{"formula": "GeO3Pb", "sg": "Pm-3m, #221", "case": "+1% [001] uniaxial strain", "xc": "SevenNet-0+D3(BJ) (machine-learned potential)", "volume [Å³ per atom]": 11.6, "experiment": "unstrained GeO3Pb (R-3): volume 17.08 Å³/atom (293 K, diffraction)"}
{"formula": "Na2O", "sg": "Pnma", "case": "+1% uniaxial strain along [100]", "xc": "DFT (r2SCAN)", "electron effective mass [electron masses]": 0.35}
{"formula": "MoN2Ti2V", "sg": "Imm2, #44", "xc": "DFT (r2SCAN)", "density of states within about 0.2 eV of the Fermi level [states/eV per atom]": 0.649}
{"formula": "GaN4Sc3", "sg": "P4/mmm, #123", "xc": "DFT (PBE)", "calculated smallest direct gap [eV]": 0.230}
{"formula": "AgCsO", "sg": "I4/mmm, #139", "case": "external pressure of 2 GPa", "xc": "DFT (PBEsol)", "lattice constant a [Å]": 9.853, "lattice constant c [Å]": 6.002, "density [g/cm³]": 5.854, "mean distance to the nearest neighbour [Å]": 2.305, "shortest distance from Cs to its first shell of neighbours [Å]": 2.864, "longest distance from Cs to its first shell of neighbours [Å]": 3.002, "experiment": "AgCsO (I4/mmm) at ambient pressure: a = 10.243, c = 6.168 Å (diffraction); AgCsO (KAgO type, I-4) at ambient pressure: density 5.1 g/cm³ (directly measured density)"}
{"formula": "AuInS", "sg": "Cmme, #67", "xc": "DFT (LDA)", "density [g/cm³]": 7.243, "mean distance to the nearest neighbour [Å]": 2.431, "lattice constant a [Å]": 5.974, "lattice constant b [Å]": 10.38, "mean distance from the Au site to its 2 nearest neighbours [Å]": 2.287}
{"formula": "hcp Sc", "case": "biaxially strained by +2.25% in the (10-10) plane", "xc": "TPSS", "density of states within about 0.2 eV of the Fermi level [states/eV per atom]": 2.128, "mean Fermi velocity [10⁵ m/s]": 2.151}
{"formula": "Mg6O5S", "sg": "P2/m", "xc": "HSE06@PBE", "calculated smallest direct gap [eV]": 3.208}
{"formula": "NiPS3", "sg": "C2/m, #12", "case": "biaxially strained by +0.5% in the (001) plane", "xc": "hybrid DFT (HSE06)", "calculated smallest direct gap [eV]": 2.965, "largest spin moment on one atom [μB]": 1.469, "experiment": "unstrained NiPS3 (monoclinic layered honeycomb, C2/m): ordered moment 1.05 μB (for Ni, quoted from earlier experiment); unstrained NiPS3 (monoclinic, C2/m): optical gap 1.6 eV"}
{"formula": "cubic O3SrTi", "xc": "RPBE", "volume [Å³ per atom]": 12.6, "experiment": "volume 11.85 Å³/atom (diffraction)"}
{"formula": "MoS2Se2W", "sg": "P-3m1, #164", "xc": "PBE+D3(BJ)", "volume [Å³ per atom]": 18.6}
{"formula": "MgTiAgTl", "sg": "F-43m", "case": "on the lattice of MgHfAgTl", "xc": "DFT (PBE)", "magnetic moment [μB per atom]": 0.00}